First-principles data

Q: What does DFT-PBEsol give for the Mg_In defect in tetragonal AuInGe2N4 (I-4, #82) (substitution level 1/4) (remark: doubtful)?
A: The DOS within ~0.4 eV of E_F is 0.142 states/eV per atom.

Q: What does optB88-vdW give for the neutral Va_Hf defect in hexagonal TaHfC2 (P-6m2, #187) (supercell size: 32 atoms)?
A: The DOS within ~0.4 eV of E_F is 0.280 states/eV per atom.

Q: What does DFT-PBEsol give for Fe substituting for Pt in Pt2Si (Fmmm) (under +1.2% of biaxial strain in the (110) plane, 1 in 16)?
A: The DOS within ~0.4 eV of E_F is 0.348 states/eV per atom, the spin polarization ratio near the Fermi energy is -9.50 %, the total spin moment per cell is 0.540 μB and the largest on-site spin moment is 0.636 μB.

Q: What does r²SCAN+D4 give for the neutral Al_Cu defect in orthorhombic AgCuAl (Imm2, #44) (supercell size: 27 atoms)?
A: The DOS within ~0.4 eV of E_F is 0.210 states/eV per atom.

Task: estimate the PBE+D3(BJ) result for hexagonal MoVSe4 (P-6m2, #187).
Answer: DOS within ~0.4 eV of E_F 0.291 states/eV per atom, spin polarization ratio near the Fermi energy -19.57 % and largest on-site spin moment 0.834 μB

Q: What does r²SCAN+rVV10 give for the C_N defect (site 1 of 3) in monoclinic HfZr4N5 (C2/m, #12) (substitution level 1/15)?
A: The DOS within ~0.4 eV of E_F is 0.301 states/eV per atom.

Task: estimate the DFT-PBE result for hexagonal Au2BiSn (P-6m2, #187).
Answer: DOS within ~0.4 eV of E_F 0.429 states/eV per atom

Task: estimate the DFT (r2SCAN) result for Cs substituting for K in KIn4 (I4/mmm) (1 in 5).
Answer: DOS within ~0.4 eV of E_F 0.340 states/eV per atom

Task: estimate the DFT-PBEsol result for the neutral Va_N defect (site 1 of 3) in monoclinic Hf3Zr2N5 (C2/m, #12) (supercell size: 30 atoms).
Answer: DOS within ~0.4 eV of E_F 0.301 states/eV per atom

In experiments on Ru2FeSn (Fm-3m), the ordered moment is 3.16 μB (for Fe, 15 K, neutron powder diffraction).
Task: estimate the r²SCAN+rVV10 result for cubic Ru2FeSn (Fm-3m, #225).
Answer: DOS within ~0.4 eV of E_F 0.437 states/eV per atom, spin polarization ratio near the Fermi energy 26.18 % and largest on-site spin moment 3.301 μB

Task: estimate the DFT-PBEsol result for the neutral Va_Pt defect (site 1 of 2) in monoclinic CoPt2Ni (P2/m, #10) (supercell size: 32 atoms).
Answer: DOS within ~0.4 eV of E_F 1.335 states/eV per atom, spin polarization ratio near the Fermi energy -48.02 %, total spin moment per cell 26.56 μB and largest on-site spin moment 1.962 μB

Task: estimate the DFT (r2SCAN) result for a neutral C vacancy (site 1 of 3) in Si6C5Ge (Pmm2) (48-atom cell).
Answer: DOS within ~0.4 eV of E_F 0.083 states/eV per atom

Task: estimate the DFT-PBE result for monoclinic Mg2AlIn (P2/m, #10).
Answer: DOS within ~0.4 eV of E_F 0.403 states/eV per atom

Task: estimate the optB86b-vdW result for rhombohedral Ta3CN2 (R32, #155).
Answer: DOS within ~0.4 eV of E_F 0.436 states/eV per atom

When V (Im-3m) is measured, the plasma energy is 5.16 eV (Drude fit by eye to infrared optical constants).
Q: What does WC give for cubic vanadium metal (Im-3m, #229)?
A: The DOS within ~0.4 eV of E_F is 1.574 states/eV per atom, the unscreened plasma energy averaged over polarisation directions is 8.447 eV and the mean ρ_0 × λ over crystal directions is 3.355 10⁻¹⁶ Ω m².

Q: What does DFT-PBE give for the O_N defect in hexagonal titanium(III) nitride (P6_3/mmc, #194) (substitution level 1/18)?
A: The DOS within ~0.4 eV of E_F is 0.385 states/eV per atom.

Q: What does DFT (LDA) give for the neutral Ti_Ta defect in tetragonal TiTaCo3Al3 (P-4m2, #115) (supercell size: 32 atoms)?
A: The DOS within ~0.4 eV of E_F is 1.037 states/eV per atom and the largest on-site spin moment is 0.008 μB.

Task: estimate the DFT-PBEsol result for the Zr_Ti defect in monoclinic HfTiGa2As2 (C2, #5) (substitution level 1/6).
Answer: DOS within ~0.4 eV of E_F 0.332 states/eV per atom

Task: estimate the DFT-PBEsol result for A15 triniobium germanide.
Answer: DOS within ~0.4 eV of E_F 1.110 states/eV per atom

Task: estimate the DFT (LDA) result for tetragonal dihafnium silicide (I4/mcm, #140).
Answer: DOS within ~0.4 eV of E_F 0.455 states/eV per atom

Q: What does PBE+D3(BJ) give for the In_W defect in trigonal NbWS4 (P-3m1, #164) (In doping level: 16.7%) (remark: doubtful)?
A: The DOS within ~0.4 eV of E_F is 0.451 states/eV per atom.

Task: estimate the DFT (r2SCAN) result for orthorhombic Au4PbSiP4 (Amm2, #38).
Answer: DOS within ~0.4 eV of E_F 0.297 states/eV per atom

Task: estimate the SCAN result for the neutral Va_Si defect (site 8 of 8) in trigonal GeSi8C3 (P3m1, #156) (supercell size: 36 atoms).
Answer: DOS within ~0.4 eV of E_F 0.176 states/eV per atom

Task: estimate the PW91 result for triclinic HfTi2VO8 (P-1, #2) (remark: doubtful).
Answer: DOS within ~0.4 eV of E_F 0.283 states/eV per atom and spin polarization ratio near the Fermi energy 90.45 %